With DFT-PBEsol, we obtain for FeB-type TiB a mass density of 4.686 g cm⁻³, an average nearest-neighbor distance ⟨dNN⟩ of 2.069 Å, a unit-cell parameter a of 6.057 Å, a lattice parameter b of 3.034 Å, a cell length c of 4.527 Å and an average distance from the B site to its 9 nearest neighbors of 2.242 Å. When TiB (Pnma) is measured, the density is 4.56 g/cm³ (orthorhombic, theoretical (X-ray) density) and a = 6.12, b = 3.06, c = 4.56 Å (diffraction, on the paper's own axes).
With DFT-PBEsol, we obtain for Al6TiTa (Cmmm) a V/N of 16 Å^3/atom.